Simulation summary

Formula  Symmetry  Method  Volume [A^3/atom]  observed
ceria (cerium(IV) oxide)  -  r2SCAN  13  volume = 13.19 Å³/atom (295 K, diffraction)
AlB2-type TaB2  P6/mmm  r²SCAN+D4  9  volume = 8.98 Å³/atom (diffraction)